Computed values

| Formula | Space group | System | Functional | Remark | Result | measured |
|---|---|---|---|---|---|---|
| ReMoS2Te2 | Imm2 | Bi_Re, site fraction 1/4 | revTPSS | doubtful: it includes the strain energy of another functional's geometry | substitution energy 2.3 eV | - |
| AgCuAl | Imm2 | (100) surface, 4.5 Å film | DFT-LDA | - | work function 4.6 eV | - |
| VNbTa10 | C2/m | - | DFT (PBE) | - | computed band gap 0.0 eV | - |
| CsRbSnI4Br2 | I-4m2 | - | DFT (PBEsol) | doubtful: the cell and its end members may not have kept one structure | energy of mixing from CsRbSnI6 and CsRbSnBr6 in the F-43m structure 6.904 meV/atom | - |
| HfSSe | C2/m | sheet, 1 layer | r2SCAN+rVV10 | - | electron affinity 5.1 eV | - |
| Ta | Im-3m | - | DFT (r2SCAN) | - | density of states within about 0.2 eV of the Fermi level 1.231 states/eV per atom; mean Fermi velocity 6.322 10⁵ m/s | - |
| Ni3Cu | Pm-3m | (111) surface plane, 10.1-Å-thick slab | DFT (r2SCAN) | - | largest spin moment on one atom 0.779 μB | - |
| ordered ZnTe0.75Se0.25 | Amm2 | - | DFT-LDA | - | computed band gap 0.9 eV | - |
| ordered Mg0.5Zn0.5O | R-3m | -1.5% biaxial strain in the (0001) plane ({111} of the parent cubic lattice) | B3LYP+D3(BJ) | - | computed widest gap near the Fermi level 5.000 eV; computed gap between filled and empty levels 5.000 eV | Mg0.5Zn0.5O (alloy, P63mc): band gap = 4.5 eV (film) |
| B12AsP | R3m | - | PET-OMat-S (machine-learned potential) | - | bulk modulus 184 GPa | - |
| W3Ge2Si4 | Fmm2 | - | DFT (PBE) | - | lattice constant a 4.625 Å; lattice constant b 13.88 Å; lattice constant c 8.009 Å; density 10.46 g/cm³; mean distance to the nearest neighbour 2.624 Å; shortest distance between two atoms 2.611 Å | - |
| cubic Li2S | - | H_i⁰, supercell size: 48 atoms | rSCAN | doubtful: differences from other cells or methods may come from unequal k-meshes, smearings or other settings | largest spin moment on one atom 0.215 μB | - |
| θ-TaN | - | Se_N, site fraction 1/18 | r2SCAN+SOC | - | density of states within about 0.4 eV of the Fermi level 0.085 states/eV per atom | - |
| Al2S3 | R-3c | - | revPBE | - | computed widest gap near the Fermi level 2.508 eV; computed gap between filled and empty levels 2.508 eV | Al2S3 (wurtzite): band gap = 4.1 eV (298 K) |
| HfZrO4 | P21 | (100) surface, 10.1 Å film | PET-OMAD-S (machine-learned potential) | - | surface energy 1.9 J/m2 | - |
| IrSb3 | Im-3 | - | DFT (PBEsol) | - | computed gap between filled and empty levels 0.179 eV | - |
| Sb2SeTe2 | - | Br_Se in a sheet, 25% Br-doped, at an in-plane biaxial strain of +0.75% | hybrid DFT (HSE06) | doubtful | work function 4.5 eV | - |
| SnTe2 | I41/amd | neutral Sn vacancy, 24-atom cell | DFT-LDA | - | density of states within about 0.4 eV of the Fermi level 0.537 states/eV per atom | - |
| PtSeTe | P3m1 | - | DFT (PBEsol) | doubtful | density of states within about 0.4 eV of the Fermi level 0.334 states/eV per atom | - |
| δ-MoN | P63mc | - | optB86b-vdW | - | density of states within about 0.4 eV of the Fermi level 0.391 states/eV per atom | - |
| alpha-MoSi2 | I4/mmm | - | DFT-LDA | - | formation energy -0.5 eV/atom | formation enthalpy = -137.1 kJ/mol, or -0.4736 eV/atom (298 K, combustion calorimetry) |
| monoclinic InSe | - | - | PBE+D3 | - | computed band gap 0.6 eV | InSe (γ, R3m): band gap = 1.25 eV (single crystal, 298 K, PL peak energy, exfoliated multilayer flake about 20 nm thick, photoluminescence) |
| D019 Mg0.25Cd0.75 | - | (0001) surface plane, 5.0-Å-thick slab | DFT (PBEsol) | - | density of states within about 0.2 eV of the Fermi level 0.328 states/eV per atom | - |
| In9AlGa2Se12 | P31m | - | vdW-DF2 | - | mean electron effective mass 0.08 m_e | - |